Simulation summary

ordered W0.5Mo0.5S2 in P-6m2, ε_biaxial = +2%, strain plane (0001) | GFN1-xTB (tight binding) | theoretical widest band gap in the vicinity of the Fermi level: 1.048 eV | theoretical ε(lowest unoccupied) − ε(highest occupied): 1.048 eV; vs experiment: unstrained W0.5Mo0.5S2 (alloy, P63/mmc): band gap 1.4 eV (photoluminescence at ambient conditions)
Sn3S5Se in P3m1 | DFT (LDA) | theoretical widest band gap in the vicinity of the Fermi level: 0.635 eV | theoretical ε(lowest unoccupied) − ε(highest occupied): 0.635 eV
ZrSnSe4 in P-3m1, neutral missing Sn atom (v_Sn), supercell of 24 atoms | HSEsol | theoretical widest band gap in the vicinity of the Fermi level: 0.601 eV | theoretical ε(lowest unoccupied) − ε(highest occupied): 0.601 eV
orthorhombic Sb2Se3 in Pnma | PBE+D3(BJ) | theoretical widest band gap in the vicinity of the Fermi level: 0.904 eV | theoretical ε(lowest unoccupied) − ε(highest occupied): 0.904 eV; vs experiment: band gap 1.2 eV (orthorhombic, 0 K, approximate)
ordered Sn0.5Ge0.5O2 in Cmmm, neutral antisite Ge on the Sn sublattice (Ge_Sn), supercell of 24 atoms | HSE06@PBE | theoretical widest band gap in the vicinity of the Fermi level: 2.453 eV | theoretical ε(lowest unoccupied) − ε(highest occupied): 2.453 eV
yttrium niobate (YNbO4) in P2/c | HSE06@PBE | theoretical widest band gap in the vicinity of the Fermi level: 5.408 eV | theoretical ε(lowest unoccupied) − ε(highest occupied): 5.408 eV; vs experiment: YNbO4 (monoclinic fergusonite, C2/c): band gap 4.56 eV (powder, 300 K, diffuse reflectance)
LuScO2Br2 in P4mm | PBE+D3(BJ) | theoretical widest band gap in the vicinity of the Fermi level: 3.487 eV | theoretical ε(lowest unoccupied) − ε(highest occupied): 3.487 eV
Lu3GaO6 in R-3 | hybrid DFT (HSE06) | theoretical widest band gap in the vicinity of the Fermi level: 5.634 eV | theoretical ε(lowest unoccupied) − ε(highest occupied): 5.634 eV
ordered Hf0.5Zr0.5S2, freestanding sheet | DFT-PBE | theoretical widest band gap in the vicinity of the Fermi level: 1.091 eV | theoretical ε(lowest unoccupied) − ε(highest occupied): 1.091 eV
InGaO3 in R-3, Sn on the Ga site (Sn_Ga), substituted fraction x = 1/8 | vdW-DF-C09 | theoretical widest band gap in the vicinity of the Fermi level: 1.035 eV | theoretical ε(lowest unoccupied) − ε(highest occupied): 0.000 eV; vs experiment: undoped InGaO3 (β-Ga2O3 type, C2/m): band gap 3.3 eV (approximate)
In2Ga2AlP5 in Cm | DFT-PBEsol | theoretical widest band gap in the vicinity of the Fermi level: 1.337 eV | theoretical ε(lowest unoccupied) − ε(highest occupied): 1.337 eV
Si2GeN4 in P21/m | DFT-PBE | theoretical widest band gap in the vicinity of the Fermi level: 3.495 eV | theoretical ε(lowest unoccupied) − ε(highest occupied): 3.495 eV
ZnCr2O2Se2 in Cm | DFT (r2SCAN) | theoretical widest band gap in the vicinity of the Fermi level: 0.911 eV | theoretical ε(lowest unoccupied) − ε(highest occupied): 0.911 eV
wurtzite magnesium oxide, neutral missing Mg atom (v_Mg), supercell of 36 atoms | mBJ | theoretical widest band gap in the vicinity of the Fermi level: 3.869 eV | theoretical ε(lowest unoccupied) − ε(highest occupied): 0.000 eV; vs experiment: undoped MgO (rock-salt, Fm-3m): band gap 7.8 eV (approximate)
Sc2InGaO6 in R3 | hybrid DFT (HSE06) | theoretical widest band gap in the vicinity of the Fermi level: 4.936 eV | theoretical ε(lowest unoccupied) − ε(highest occupied): 4.936 eV
ordered Ga0.5Al0.5Sb in R3m | mBJ | theoretical widest band gap in the vicinity of the Fermi level: 0.806 eV | theoretical ε(lowest unoccupied) − ε(highest occupied): 0.806 eV
sodium ferrate (Na2FeO4) in Cmcm, Mg on the Na site (Mg_Na) (6-fold site), with 8.33% magnesium | DFT (LDA) | theoretical widest band gap in the vicinity of the Fermi level: 0.379 eV | theoretical ε(lowest unoccupied) − ε(highest occupied): 0.000 eV
perovskite cesium calcium fluoride, Bi on the Ca site (Bi_Ca), substituted fraction x = 1/7 | DFT-PBEsol | theoretical widest band gap in the vicinity of the Fermi level: 3.952 eV | theoretical ε(lowest unoccupied) − ε(highest occupied): 0.371 eV
HfZr2TiO8 in P-42m, La on the Zr site (La_Zr), substituted fraction x = 1/4 | hybrid DFT (HSE06) | theoretical widest band gap in the vicinity of the Fermi level: 4.206 eV | theoretical ε(lowest unoccupied) − ε(highest occupied): 0.190 eV | M_tot per cell: 1 μB | largest single-site spin moment (m_max): 0.288 μB
SnGe3Si2N8 in Pm, neutral missing N atom (v_N) (site 5 of 8), supercell of 28 atoms | DFT-PBE | theoretical widest band gap in the vicinity of the Fermi level: 1.288 eV | theoretical ε(lowest unoccupied) − ε(highest occupied): 0.000 eV
ferroelectric SnPS3, neutral missing S atom (v_S) (site 1 of 6), supercell of 40 atoms | DFT-PBE | theoretical widest band gap in the vicinity of the Fermi level: 2.001 eV | theoretical ε(lowest unoccupied) − ε(highest occupied): 2.001 eV
Zr3GeO8 in I-42m | DFT-PBEsol | theoretical widest band gap in the vicinity of the Fermi level: 3.906 eV | theoretical ε(lowest unoccupied) − ε(highest occupied): 3.906 eV
CdSnO3 in R32, N substituting for O (4-fold site), 16.7% N | HSE03 | theoretical widest band gap in the vicinity of the Fermi level: 0.731 eV | theoretical ε(lowest unoccupied) − ε(highest occupied): 0.731 eV | M_tot per cell: 1 μB | largest single-site spin moment (m_max): 0.541 μB; vs experiment: undoped CdSnO3 (Pnma): band gap 3.0 eV (powder)
MgZn2O3 in P3m1, Ni substituting for Zn (site 1 of 4), 1 in 12 | PBEsol0 | theoretical widest band gap in the vicinity of the Fermi level: 1.848 eV | theoretical ε(lowest unoccupied) − ε(highest occupied): 0.109 eV | M_tot per cell: 2 μB | largest single-site spin moment (m_max): 1.741 μB; vs experiment: MgZn2O3 (alloy, P63mc): band gap 3.99 eV (film, optical transmission)
defect chalcopyrite CdAl2Te4 in I-4, Hg substituting for Cd, 1 in 5 | DFT (LDA) | theoretical widest band gap in the vicinity of the Fermi level: 1.470 eV | theoretical ε(lowest unoccupied) − ε(highest occupied): 1.470 eV
ordered Ge0.625Si0.375 in R3m | mBJ | theoretical widest band gap in the vicinity of the Fermi level: 1.113 eV | theoretical ε(lowest unoccupied) − ε(highest occupied): 1.113 eV
Cu2AlGaO4 in P-3m1 | hybrid DFT (HSE06) | theoretical widest band gap in the vicinity of the Fermi level: 2.668 eV | theoretical ε(lowest unoccupied) − ε(highest occupied): 2.668 eV; vs experiment: CuAl0.5Ga0.5O2 (alloy, R-3m): band gap 2.84 eV (optical absorption)
Cd6S5Se in P3m1, neutral S vacancy (site 1 of 5), 36-atom cell | HSEsol | theoretical widest band gap in the vicinity of the Fermi level: 1.868 eV | theoretical ε(lowest unoccupied) − ε(highest occupied): 1.868 eV
manganese selenide (MnSe) in R-3m, neutral missing Mn atom (v_Mn), supercell of 28 atoms | DFT (LDA) (remark: doubtful: the moment doesn't fit the electron count, so bands are partly filled on this k-mesh) | theoretical widest band gap in the vicinity of the Fermi level: 0.397 eV | theoretical ε(lowest unoccupied) − ε(highest occupied): 0.000 eV; vs experiment: undoped MnSe (NaCl type, Fm-3m): band gap 2.5 eV
ordered Zr0.75Ti0.25O2 in I-42m, neutral Ti self-interstitial (Ti_i), supercell of 24 atoms | DFT (r2SCAN) | theoretical widest band gap in the vicinity of the Fermi level: 2.489 eV | theoretical ε(lowest unoccupied) − ε(highest occupied): 0.514 eV
PbSi4C5 in R3m, neutral Pb self-interstitial (Pb_i), supercell of 30 atoms | GFN1-xTB (tight binding) | theoretical widest band gap in the vicinity of the Fermi level: 1.034 eV | theoretical ε(lowest unoccupied) − ε(highest occupied): 1.034 eV
zinc-blende AlAs in F-43m | PBE0 | theoretical widest band gap in the vicinity of the Fermi level: 3.216 eV | theoretical ε(lowest unoccupied) − ε(highest occupied): 3.216 eV; vs experiment: band gap 2.2 eV (zinc blende, 300 K)